Computed values

PET-OMAD-S (machine-learned potential) gives C₃Ti₂Zr (Immm) (+3.6% shear, axes [100] and [001]) an energy relative to the unstrained cell of 8.509 meV/atom and a shear stress of 7.029 GPa. SevenNet-l3i5 (machine-learned potential) predicts that Ge₃Mg₆Si (Immm) has a transverse speed of sound in a polycrystal of 1.971 km/s and an elastic Debye temperature of 244.6 K. BEEF-vdW predicts that AlCaGaNi₂ (I4̄m2) has a volume of 17.1 Å³ per atom. r2SCAN predicts that Sc4ZrAg (P4/mmm) (+1.6% biaxial strain in the (001) plane) has a volume of 23.4 Å³ per atom. PBEsol predicts that Cr4ZrSe8 (P-3m1) has a density of states within about 0.4 eV of the Fermi level of 0.428 states/eV per atom, a spin polarisation near the Fermi level of 52.20 % and a largest spin moment on one atom of 2.739 μB. r2SCAN+D3(BJ) gives As₃C₃I₃ (R3̄c) (external pressure of 3 GPa) a hole mass (harmonic mean over directions) of 1.033 m_e. PBEsol gives MnO₆SrTe (P312) a bulk modulus of 106 GPa. PBEsol predicts that Al₈As₇Sb (I4̄2m) has an electron effective mass of 0.31 electron masses. r2SCAN+D3(BJ) gives C₁₀H₂Cl₂O₂S₂ (P2₁/c) (external pressure of 2 GPa) a longest distance from H to its first shell of neighbours of 1.078 Å and a change in volume of -10.28 %. PBEsol+DMFT gives CrIr (P4/mmm) a largest lasting moment of a d shell in the paramagnet of 0.557 μB, a largest instantaneous moment of a d shell of 2.126 μB and a mass enhancement of the quasiparticles of 1.470. r2SCAN gives TiZnAl (P63/mmc) (-1% uniaxial strain along [1-100]) a lattice constant a of 4.222 Å, a lattice constant c of 5.883 Å, a density of 5.098 g/cm³, a mean distance to the nearest neighbour of 2.570 Å, a shortest distance from Zn to its first shell of neighbours of 2.437 Å and a longest distance from Zn to its first shell of neighbours of 2.449 Å. HISS gives N₂Sc₃Sn (P6₃/mmc) an elastic constant C33 of 305.0 GPa, an elastic constant C44 of 103.6 GPa, a Poisson's ratio (Hill average) of 0.203, a longitudinal speed of sound in a polycrystal of 7.510 km/s, a transverse speed of sound in a polycrystal of 4.583 km/s and an elastic Debye temperature of 614.0 K. r2SCAN+rVV10 gives MgAl2Se4 (R-3m) a calculated band gap of 1.77 eV. AM05 gives CuSnU (P6₃/mmc) a magnetic moment of 0.80 μB per atom. PET-OMat-S (machine-learned potential) gives AlAu₂CuTe₄ (Aem2) a volume of 29.3 Å³ per atom. r2SCAN gives Hf₂NSc (P6₃/mmc) a density of states within about 0.2 eV of the Fermi level of 0.832 states/eV per atom. LDA predicts that GePt₂ (P6₃/mmc) has a density of states within about 0.2 eV of the Fermi level of 0.482 states/eV per atom. GAM predicts that NiRu₂Ti (I4̄m2) has a formation energy of -0.17 eV per atom. HSE06 gives Sc2CoAl4Ge2 (I4/mmm) a volume of 16.7 Å³ per atom. PBEsol predicts that AuCo₇In₄ (P6̄m2) has a magnetic moment of 0.78 μB per atom. PBEsol predicts that Ga₂O₇Si₂ (C2/m) (-1.2% uniaxial strain parallel to [001]) has an electron effective mass of 0.38 electron masses. r2SCAN gives CdHg₃S₃Se (Amm2) a volume of 26.8 Å³ per atom. SevenNet-0 (machine-learned potential) predicts that TaNbSi3C5 (P3m1) (-2% uniaxial strain along [1-100]) has a volume of 11.8 Å³ per atom. PBEsol gives Ag₂MoNi₄Ti (P4̄m2) a density of states within about 0.2 eV of the Fermi level of 1.437 states/eV per atom, a spin polarisation near the Fermi level of 40.32 % and a largest spin moment on one atom of 1.318 μB. PBEsol+DMFT predicts that As₃Fe₅Sb (Imm2) (+6.75% shear, axes [001] and [100]) has a largest lasting moment of a d shell in the paramagnet of 1.420 μB, a largest instantaneous moment of a d shell of 2.136 μB and a mass enhancement of the quasiparticles of 2.502. r2SCAN predicts that CoIrNb₂ (Pmn2₁) (-3% (010) biaxial strain) has a volume of 15.6 Å³ per atom. optB88-vdW predicts that Co₃CuTaTi (R3m) (+1.6% uniaxial strain parallel to [0001]) has a density of states within about 0.2 eV of the Fermi level of 1.321 states/eV per atom. optPBE-vdW gives Al₇N₅P₂ (R3m) a density of states within about 0.4 eV of the Fermi level of 0.101 states/eV per atom. PET-OMat-S (machine-learned potential) predicts that Ag3TaSeTe3 (R3m) (remark: without LO-TO splitting) has a highest zone-center phonon of 262 cm⁻¹. In the lab, unstrained ZnTe (F-43m) shows an electron mass of 0.12 m_e (average weighted mass). LDA predicts that wurtzite ZnTe (P63mc) (+2% uniaxial strain along [11-20], other dimensions held) has an electron effective mass of 0.08 electron masses. In experiments on C20H16Br2 (P-1), the volume is 10.60 Å³/atom (133 K, diffraction). rVV10 gives C₂₀H₁₆Br₂ (P1̄) a volume of 10.2 Å³ per atom. optPBE-vdW gives Mg3Ni2PdGa3 (P-6) (-1% uniaxial strain along [11-20]) (remark: doubtful: it relaxed to a cell whose proportions differ from the given one's by over 8%) a volume of 15.8 Å³ per atom.